Computed values

When undoped SiC (21R, R3m) is measured, the band gap is 2.86 eV (exciton energy gap, at 4.2 or 6 K). When Ga substituting for Si (site 2 of 7) in 21R-silicon carbide in #160 (4.76% Ga) is calculated with GFN1-xTB (tight binding), the calculated widest gap near the Fermi level is 2.094 eV and the calculated gap between filled and empty levels is 0.000 eV.
When YInGa$_{2}$N$_{4}$ in #82 is calculated with HSE06, the calculated widest gap near the Fermi level is 2.433 eV and the calculated gap between filled and empty levels is 2.433 eV.
Experimentally, undoped CsCl (CsCl type, Pm-3m) has a band gap of 8.3 eV (mostly low-temperature values). We ran HSE06@PBE on the neutral Cl vacancy in rocksalt cesium chloride in #225 (32-atom cell) and found that its calculated widest gap near the Fermi level is 4.923 eV, its calculated gap between filled and empty levels is 0.482 eV and its largest spin moment on one atom is 0.007 μB.
Measurements on undoped Ta2O5 (phase not stated) find a band gap of 4.2 eV (300 K). We ran HSEsol on Hf substituting for Ta in tantala (Ta$_{2}$O$_{5}$) in #59 (12.5% Hf) and found that its calculated widest gap near the Fermi level is 3.025 eV and its calculated gap between filled and empty levels is 0.000 eV.
As measured, (In0.25Ga0.75)2O3 (alloy) has a band gap of 4.55 eV (film). When InGa3O6 in Cm is calculated with PBE, the calculated widest gap near the Fermi level is 1.318 eV and the calculated gap between filled and empty levels is 1.318 eV.
In experiments on undoped SiO2 (phase not stated), the band gap is 9.0 eV (indirect). When the neutral O vacancy (site 1 of 2) in silica (SiO$_{2}$) in #182 (36-atom cell) is calculated with HSE06, the calculated widest gap near the Fermi level is 6.699 eV and the calculated gap between filled and empty levels is 6.699 eV.
As measured, undoped CdTe (F-43m) has a band gap of 1.5 eV (single crystal, 300 K, photoacoustic absorption edge). When Bi substituting for Te in CdTe in P3m1 (1 in 18) is calculated with HSE06, the calculated widest gap near the Fermi level is 0.876 eV, the calculated gap between filled and empty levels is 0.158 eV and the largest spin moment on one atom is 0.235 μB.
When the neutral Na vacancy (site 2 of 3) in Na$_{5}$ReO$_{6}$ in #12 (36-atom cell) is calculated with PBE, the calculated widest gap near the Fermi level is 2.124 eV and the calculated gap between filled and empty levels is 0.104 eV.
In experiments on CsF (Fm-3m), the band gap is 10.0 eV. When B1 cesium fluoride is calculated with PBE0, the calculated widest gap near the Fermi level is 8.119 eV and the calculated gap between filled and empty levels is 8.119 eV.
We ran PBE0 on the neutral Br vacancy in ordered Cs$_{0.75}$Rb$_{0.25}$Br$_{0.5}$I$_{0.5}$ in #166 (32-atom cell) and found that its calculated widest gap near the Fermi level is 3.901 eV, its calculated gap between filled and empty levels is 1.105 eV, its net spin moment of the cell is 1 μB and its largest spin moment on one atom is 0.018 μB.
In experiments on undoped PdSeS (PdS2 type), the band gap is 0.65 eV. When a neutral S vacancy in PdSeS in P21/c (24-atom cell) is calculated with HSE06, the calculated widest gap near the Fermi level is 0.365 eV and the calculated gap between filled and empty levels is 0.365 eV.
We ran HSE06@PBE on Cd substituting for Zn (site 2 of 6) in Zn$_{6}$S$_{5}$Se in #156 (1 in 18) and found that its calculated widest gap near the Fermi level is 2.474 eV and its calculated gap between filled and empty levels is 2.474 eV.
As measured, MgGeN2 (Pna21) has a band gap of 4.28 eV (film, optical transmittance). We ran PBEsol on a neutral Mg-on-Ge antisite defect in magnesium germanium nitride (MgGeN$_{2}$) in #156 (36-atom cell) and found that its calculated widest gap near the Fermi level is 0.656 eV and its calculated gap between filled and empty levels is 0.000 eV.
As measured, KTa0.5Nb0.5O3 (alloy) has a band gap of 3.6 eV. When ordered KTa$_{0.5}$Nb$_{0.5}$O$_{3}$ in #160 is calculated with r2SCAN+rVV10, the calculated widest gap near the Fermi level is 2.657 eV and the calculated gap between filled and empty levels is 2.657 eV.
As measured, Mo2S3Se (alloy, P63/mmc) has an optical gap of 1.79 eV (1 layer, photoluminescence). When Mo2S3Se in Pmn21 is calculated with HSE06, the calculated widest gap near the Fermi level is 1.246 eV and the calculated gap between filled and empty levels is 1.246 eV.
When C substituting for N (next to 1 Ga and 3 In) in InGaAlN$_{3}$ in #156 (1 in 18) is calculated with r2SCAN (remark: doubtful: the moment doesn't fit the electron count, so bands are partly filled on this k-mesh), the calculated widest gap near the Fermi level is 0.424 eV and the calculated gap between filled and empty levels is 0.000 eV.
We ran PBEsol on BaSr$_{2}$Ti$_{3}$O$_{9}$ in #123 and found that its calculated widest gap near the Fermi level is 1.817 eV and its calculated gap between filled and empty levels is 1.817 eV.
When N substituting for O (site 2 of 3) in HfSi3O8 in C2/m (6.25% N) is calculated with HSE06@PBE, the calculated widest gap near the Fermi level is 2.822 eV, the calculated gap between filled and empty levels is 2.559 eV, the net spin moment of the cell is 1 μB and the largest spin moment on one atom is 0.265 μB.
When Sc substituting for In in ordered In$_{0.25}$Ga$_{0.25}$Al$_{0.5}$N in #160 (1 in 4) is calculated with PBE0, the calculated widest gap near the Fermi level is 3.421 eV and the calculated gap between filled and empty levels is 3.421 eV.
We ran PBEsol on N substituting for O in Cu$_{2}$CaO$_{2}$ in #141 (12.5% N) and found that its calculated widest gap near the Fermi level is 0.994 eV and its calculated gap between filled and empty levels is 0.000 eV.
We ran HSE06@PBE on S substituting for N (site 1 of 8) in ordered Ge$_{0.5}$Si$_{2.5}$N$_{4}$ in #6 (1 in 16) and found that its calculated widest gap near the Fermi level is 1.784 eV, its calculated gap between filled and empty levels is 1.187 eV, its net spin moment of the cell is 1 μB and its largest spin moment on one atom is 0.193 μB.
When Y$_{2}$Sc$_{2}$AlN$_{5}$ in #160 is calculated with r2SCAN, the calculated widest gap near the Fermi level is 0.509 eV and the calculated gap between filled and empty levels is 0.509 eV.
We ran PBE+D3(BJ) on Ta substituting for Zr in ZrSn2S6 in P-3m1 (1 in 4) and found that its calculated widest gap near the Fermi level is 0.508 eV and its calculated gap between filled and empty levels is 0.000 eV.
We ran HSE06@PBE on Bi$_{3}$SbSe$_{2}$Te$_{4}$ in #8 and found that its calculated widest gap near the Fermi level is 0.869 eV and its calculated gap between filled and empty levels is 0.869 eV.